According to r2SCAN, orthorhombic LaY2Pt in Pnma has a net magnetic moment of 0.20 μB per atom. At the r2SCAN level, pyrite-type SnO2 in Pa-3 shows a density of 7.54 g/cm³, an energy above competing phases of 99 meV/atom and a cohesive energy of 4.75 eV/atom. Experimentally, SnO2 (P42/mnm) has a density of 7 g/cm³ (288 to 298 K) and a cohesive energy of 4.76 eV per atom (heats of formation). According to PBE barriers and bonds in kinetic Monte Carlo, Ag on Pd(100) at +2% strain, at 297 K and 0.5 ML/s has a log10 of the islands per cm² of 12.93 and a seed left bare at 1 ML of 6.88 %. At the r2SCAN level, a (0001)-oriented surface of trigonal Ni4Ga5Sb in P3m1 (no spin) shows a surface energy of 0.61 J/m². At the r2SCAN level, monoclinic ordered PdIn0.5Al0.5 in P2_1 shows a volume of 16.2 Å³ per atom. At the RPBE level, Cu/Ir(111) at 250 °C and 100 Pa shows a lowest exchange energy with the second layer of 0.76 eV and a barrier of O + H of 1.21 eV. According to r2SCAN, orthorhombic Na2ZnO2 in Ibam has a volume of 13.1 Å³ per atom. According to r2SCAN, WS2:Nb ([Nb] = 10^20.7 cm⁻³, growth temperature 400 °C, anion share 0) has a log10 of the holes per cm³ of 20.70, an acceptor level of 0.110 eV and a supersaturation of 0.565 eV. At the HSE06 level, rhombohedral Al2SnO4 in R3 shows a net magnetic moment of 0.00 μB per atom. At the r2SCAN+rVV10 level, CuSe in P-3m1 shows a volume of 19.6 Å³ per atom. As measured, CuSe (P63/mmc) has a volume of 19.31 Å³/atom (diffraction). According to a hydrogen-like model (on r2SCAN+rVV10's band mass), Sr on Bi's site in KBiSe2 in R-3m (remark: a hydrogen-like estimate) has a defect's acceptor level, above the valence-band top of 0.03 eV and a defect's deepest level, from the nearer band edge of 0.03 eV. At the PBEsol level, Si: the Si(001) surface with 2 Cl and 1 O added, structure 1fbbb5 shows an energy from the start of -0.54 eV. At the PBE level, tetragonal LaPtGe3 in I4mm shows a net magnetic moment of 0.00 μB per atom. At the learned potential, on a structure that it relaxed and DFT didn't level, a (0001)-oriented surface of trigonal Ru2Os2Ir3 in P-3m1 shows an adsorption energy of N by a learned potential, which relaxed the structure of 0.17 eV, an adsorption energy of O by a learned potential, which relaxed the structure of 0.90 eV and an adsorption energy of N less that of O by a learned potential, which relaxed the structure of -0.73 eV. According to r2SCAN, HfO2: monoclinic HfO2 with 1 F, 3 O and 1 Si added, and 1 Hf removed, in charge state −1, structure a9b1e9 has an energy from the start of 0.23 eV. According to PBEsol, C: diamond with 3 C removed, in charge state −1, structure 61c89c has an energy from the start of -1.13 eV.